1. hcp Ru in P6₃/mmc, #194, (101̄1)-oriented surface, 4.1 Å thick: EAM (force field) surface formation energy 3.0 J/m²
2. V₂Al₃ in P4/m, #83, (1 1 0)-oriented surface, 8.5 Å thick: HISS electronic density of states near the Fermi level (within about 0.2 eV) 0.383 states/eV per atom
3. delta-TaNO, (1 1 0)-oriented surface, 9.7 Å thick: hybrid DFT (HSE06) CBM depth below vacuum 3.8 eV
4. ordered GaAs₀.₇₅Sb₀.₂₅ in Pmm2, #25, neutral As-site vacancy (V_As) (site 2 of 2), 32-atom cell, μi = μi(pure element): DFT (r2SCAN) formation energy 3.5 eV
5. AgInSTe in Cc, #9, (0 1 0)-oriented surface, 8.6 Å thick: hybrid DFT (HSE06) VBM depth below vacuum 6.1 eV
6. Ba3CaMg2 in P4/mmm: r2SCAN+SOC electronic density of states near the Fermi level (within about 0.4 eV) 1.083 states/eV per atom
7. ScPt₂In in Fm3̄m, #225, (1 1 0)-oriented surface, 4.6 Å thick: vdW-DF3-opt1 (remark: doubtful) E_vac − EF 4.2 eV
8. YbAl₂Ge₂, (0001) film, thickness ≈ 14 Å: DFT (LDA) (remark: doubtful) E_vac − EF 4.2 eV
9. Ca₂Au₂Zn in P4/mbm, #127, (1 0 0)-oriented surface, 3.7 Å thick: hybrid DFT (HSE06) E_vac − EF 2.9 eV
10. ScZr₂As in Cmcm, #63, Sb atom occupying an As lattice site (Sb_As), 1-in-6 replacement: MS1 electronic density of states near the Fermi level (within about 0.4 eV) 0.830 states/eV per atom
11. chalcopyrite ZnSnP₂, Bi atom occupying a P lattice site (Bi_P), doped with 25% bismuth: DD-RSH-CAM calculated maximum bandgap in the neighbourhood of the Fermi energy 0.659 eV, calculated ε(lowest unoccupied) − ε(highest occupied) 0.659 eV; vs measured: undoped ZnSnP2 (chalcopyrite, I-42d): band gap 1.6 eV
12. ordered TaPd₉In₁.₅Ga₀.₅ in I4/mmm, #139: MACE-MPA-0 (machine-learned potential) second-order elastic constant C44 84.33 GPa, max. Γ phonon freq. (computed cell) 215.4 cm^-1, excess enthalpy over a mechanical mixture of I4/mmm TaPd₉Ga₂ and I4/mmm TaPd₉In₂ 6.562 meV per atom, ν (Hill average) 0.318, isotropic aggregate VP 4.640 km/s, transverse sound velocity vt of the polycrystalline aggregate 2.397 km/s